Computed values

[PET-OMat-S (machine-learned potential)] tin lead sulfide SnPbS₄ (space group P2₁/c): θ_D from elastic constants = 155.7 K
[DFT-PBEsol] calcium sulfide (space group P6₃/mmc), uniaxial strain ε = +1% along [112̄0]: volume per atom = 23 A^3/atom [measured: unstrained CaS (Fm-3m): volume 23.03 Å³/atom (diffraction)]
[r2SCAN+D3(BJ)] cesium gold chloride Cs₂AuCl (space group P4/mmm): calculated energy band gap = 2.6 eV
[DFT-r2SCAN] rubidium cerium sulfide RbCeS₂ (space group R3̄m): volume per atom = 30 A^3/atom [measured: volume 29.77 Å³/atom (293 K, diffraction)]
[DFT-r2SCAN] cesium palladium platinum selenide Cs₂Pd₂PtSe₄ (space group Fmmm), biaxially strained by -1.5% in the (010) plane: static dielectric constant = 9
[DFT-r2SCAN] W-Cu-Sn compound WCu₆Sn (space group P4/mmm): volume per atom = 13 A^3/atom
[DFT-r2SCAN] magnesium titanium tin carbide MgTi₄SnC₂ (space group P6̄m2): phonon-limited in-plane resistivity ρ_ab at 300 K = 12.67 micro-ohm cm, phonon resistivity ρ_ph parallel to c at T = 300 K = 97.97 micro-ohm cm, λ_ep = 0.171, electronic mean free path at T = 300 K = 11.68 nm
[DFT-r2SCAN] beryllium copper fluoride BeCuF₄ (space group P2₁/c): formation energy from the elements = -2.5 eV/atom
[DFT-PBEsol] gallium(III) telluride (space group I4₁md), biaxially strained by -1.5% in the (001) plane: volume per atom = 34 A^3/atom
[PET-OMat-S (machine-learned potential)] Cs₂TeS₂ (space group Cmc2₁) (remark: without LO-TO splitting): highest optical phonon frequency at Γ = 341 cm-1
[HSE06+D3(BJ)] I₂Cl (space group P1): volume per atom = 38 A^3/atom
[DFT-r2SCAN] rubidium sodium iridium oxide Rb₂NaIrO₆ (space group Fm3̄m) (remark: doubtful): hole effective mass (harmonic mean over directions) = 3.008 m₀